Simulation summary

We ran r2SCAN on La3O4 (space group C2/m) and found that its maximum local moment m_max is 0.26 μB, its volume magnetization μ0M is 0.00 T and its ferromagnetic stabilization energy relative to the lowest competing magnetic order is -1.2 meV per magnetic atom.
We ran r2SCAN on Cu5RuO4 (space group P4/mmm) (remark: the magnetic order is undecided) and found that its maximum local moment m_max is 0.35 μB, its volume magnetization μ0M is 0.00 T, its absolute spin polarisation at the Fermi level is 0.00 % and its ferromagnetic stabilization energy relative to the lowest competing magnetic order is -1 meV per magnetic atom.
When Ti4Fe3Ir2Sb3 (space group R3m) is calculated with r2SCAN (remark: the magnetic order is undecided), the maximum local moment m_max is 2.15 μB, the volume magnetization μ0M is 0.19 T and the absolute spin polarisation at the Fermi level is 20 %.
We ran r2SCAN on Ba2LuO3(O2) (space group P4/mmm) (remark: the magnetic order is undecided) and found that its maximum local moment m_max is 0.33 μB, its volume magnetization μ0M is 0.08 T, its absolute spin polarisation at the Fermi level is 100 % and its ferromagnetic stabilization energy relative to the lowest competing magnetic order is 0.0 meV per magnetic atom.
We ran r2SCAN+U+rVV10 on Co2B6O9F3(NO3) (space group R-3) (remark: the magnetic order is undecided) and found that its maximum local moment m_max is 2.65 μB, its volume magnetization μ0M is 0.32 T and its ferromagnetic stabilization energy relative to the lowest competing magnetic order is 0.0 meV per magnetic atom.
We ran r2SCAN on LiCo2MoN4 (space group I-42m) and found that its maximum local moment m_max is 1.96 μB, its volume magnetization μ0M is 0.00 T, its absolute spin polarisation at the Fermi level is 0.00 % and its ferromagnetic stabilization energy relative to the lowest competing magnetic order is -249 meV per magnetic atom.
We ran r2SCAN+U+rVV10 on Co3ZrO5 (space group Pc) and found that its maximum local moment m_max is 2.44 μB, its volume magnetization μ0M is 0.00 T and its ferromagnetic stabilization energy relative to the lowest competing magnetic order is -57 meV per magnetic atom.
When Sc2B (space group P42/mnm) is calculated with r2SCAN, the maximum local moment m_max is 0.18 μB, the volume magnetization μ0M is 0.20 T, the absolute spin polarisation at the Fermi level is 67 % and the ferromagnetic stabilization energy relative to the lowest competing magnetic order is 33 meV per magnetic atom.
When Co3ZnGa3 (space group P21/m) is calculated with r2SCAN, the maximum local moment m_max is 0.96 μB, the volume magnetization μ0M is 0.00 T, the absolute spin polarisation at the Fermi level is 0.00 % and the ferromagnetic stabilization energy relative to the lowest competing magnetic order is -29 meV per magnetic atom.
We ran r2SCAN+U on sarcopside-type trinickel bis(orthophosphate) (space group P21/c) (remark: the magnetic order is undecided) and found that its maximum local moment m_max is 1.72 μB, its volume magnetization μ0M is 0.17 T and its ferromagnetic stabilization energy relative to the lowest competing magnetic order is -5 meV per magnetic atom.
We ran r2SCAN+U on Ru2VO5 (space group Pmn21) (remark: the magnetic order is undecided) and found that its maximum local moment m_max is 0.91 μB, its volume magnetization μ0M is 0.18 T and its absolute spin polarisation at the Fermi level is 7 %.
When VCr3Ru4Pt3Be3 (space group Pmm2) is calculated with r2SCAN (remark: the magnetic order is undecided), the maximum local moment m_max is 1.87 μB, the volume magnetization μ0M is 0.15 T, the absolute spin polarisation at the Fermi level is 23 % and the ferromagnetic stabilization energy relative to the lowest competing magnetic order is -36 meV per magnetic atom.
We ran r2SCAN+U on Fe2TcO5 (space group C2/c) and found that its maximum local moment m_max is 3.86 μB, its volume magnetization μ0M is 0.00 T and its ferromagnetic stabilization energy relative to the lowest competing magnetic order is -254 meV per magnetic atom.
When CuAu2TiSe4 (space group P21/m) is calculated with r2SCAN+rVV10 (remark: the magnetic order is undecided), the maximum local moment m_max is 0.64 μB, the volume magnetization μ0M is 0.00 T, the absolute spin polarisation at the Fermi level is 0.00 % and the ferromagnetic stabilization energy relative to the lowest competing magnetic order is -1 meV per magnetic atom.
We ran r2SCAN on Ca3LaMnBi5 (space group C2/m) and found that its maximum local moment m_max is 4.38 μB, its volume magnetization μ0M is 0.00 T, its absolute spin polarisation at the Fermi level is 0.00 % and its ferromagnetic stabilization energy relative to the lowest competing magnetic order is -15 meV per magnetic atom.
When Mg2MnRuN4 (space group P1) is calculated with r2SCAN, the maximum local moment m_max is 2.61 μB, the volume magnetization μ0M is 0.00 T and the ferromagnetic stabilization energy relative to the lowest competing magnetic order is -12 meV per magnetic atom.
When LiFeCr4S8 (space group F-43m) is calculated with r2SCAN, the maximum local moment m_max is 3.53 μB, the volume magnetization μ0M is 0.33 T and the ferromagnetic stabilization energy relative to the lowest competing magnetic order is -106 meV per magnetic atom.
We ran LDA on Hf2FeRh2Sn2 (space group P-4m2) and found that its maximum local moment m_max is 1.55 μB, its volume magnetization μ0M is 0.00 T, its absolute spin polarisation at the Fermi level is 0.00 % and its ferromagnetic stabilization energy relative to the lowest competing magnetic order is -50 meV per magnetic atom.
We ran r2SCAN on Rb2N2Cl (space group Pmmm) and found that its maximum local moment m_max is 0.15 μB, its volume magnetization μ0M is 0.00 T and its ferromagnetic stabilization energy relative to the lowest competing magnetic order is -5.2 meV per magnetic atom.
We ran r2SCAN+rVV10 on La3GdO (space group Pm-3m) and found that its maximum local moment m_max is 7.82 μB, its volume magnetization μ0M is 0.00 T, its absolute spin polarisation at the Fermi level is 0.00 % and its ferromagnetic stabilization energy relative to the lowest competing magnetic order is -133 meV per magnetic atom.
When Y3MgSn2 (space group P21/m) is calculated with r2SCAN (remark: the magnetic order is undecided), the maximum local moment m_max is 0.23 μB, the volume magnetization μ0M is 0.08 T, the absolute spin polarisation at the Fermi level is 54 % and the ferromagnetic stabilization energy relative to the lowest competing magnetic order is 1 meV per magnetic atom.
We ran r2SCAN+U on Mn2CrOsO6 (space group R3) and found that its maximum local moment m_max is 4.10 μB, its volume magnetization μ0M is 1.10 T and its ferromagnetic stabilization energy relative to the lowest competing magnetic order is -138 meV per magnetic atom.
We ran r2SCAN on ZrTiCr2Ge2 (space group P-62m) and found that its maximum local moment m_max is 2.49 μB, its volume magnetization μ0M is 0.46 T, its absolute spin polarisation at the Fermi level is 16 % and its ferromagnetic stabilization energy relative to the lowest competing magnetic order is 113 meV per magnetic atom.
We ran r2SCAN+U on Ba2CaCoFe2F14 (space group C2/c) (remark: the magnetic order is undecided) and found that its maximum local moment m_max is 4.05 μB, its volume magnetization μ0M is 0.30 T and its ferromagnetic stabilization energy relative to the lowest competing magnetic order is -17 meV per magnetic atom.
We ran r2SCAN+rVV10 on B8 iron monoxide (space group P63/mmc) and found that its maximum local moment m_max is 3.43 μB, its volume magnetization μ0M is 0.00 T and its ferromagnetic stabilization energy relative to the lowest competing magnetic order is -115 meV per magnetic atom. Experimentally, FeO (Fm-3m) has an ordered moment of 4.03 μB (for Fe, for the composition Fe₀.₉₉O, at 8 K, by neutron diffraction, on a powder).
When BiCuVO6 (space group Pc) is calculated with r2SCAN+rVV10, the maximum local moment m_max is 0.66 μB, the volume magnetization μ0M is 0.00 T and the ferromagnetic stabilization energy relative to the lowest competing magnetic order is -6 meV per magnetic atom.
When AgCrVO4 (space group P-1) is calculated with r2SCAN+U, the maximum local moment m_max is 2.42 μB, the volume magnetization μ0M is 0.00 T, the absolute spin polarisation at the Fermi level is 0.00 % and the ferromagnetic stabilization energy relative to the lowest competing magnetic order is -32 meV per magnetic atom.
We ran r2SCAN on BaFe2Al9 (space group P6/mmm) and found that its maximum local moment m_max is 1.19 μB, its volume magnetization μ0M is 0.00 T, its absolute spin polarisation at the Fermi level is 0.00 % and its ferromagnetic stabilization energy relative to the lowest competing magnetic order is -29 meV per magnetic atom.
When TiMn2Rh (space group P4mm) is calculated with r2SCAN, the maximum local moment m_max is 3.91 μB, the volume magnetization μ0M is 0.01 T and the absolute spin polarisation at the Fermi level is 2 %.
When Bi2Fe2O7 (space group Ima2) is calculated with r2SCAN, the maximum local moment m_max is 3.66 μB, the volume magnetization μ0M is 0.00 T and the ferromagnetic stabilization energy relative to the lowest competing magnetic order is -73 meV per magnetic atom.
When SrGdCoMnO6 (space group P1) is calculated with r2SCAN+U, the maximum local moment m_max is 6.89 μB, the volume magnetization μ0M is 1.46 T and the ferromagnetic stabilization energy relative to the lowest competing magnetic order is 1 meV per magnetic atom.
When Cu2O(NO3)F (space group Fdd2) is calculated with r2SCAN+rVV10, the maximum local moment m_max is 0.64 μB, the volume magnetization μ0M is 0.00 T and the ferromagnetic stabilization energy relative to the lowest competing magnetic order is -4 meV per magnetic atom.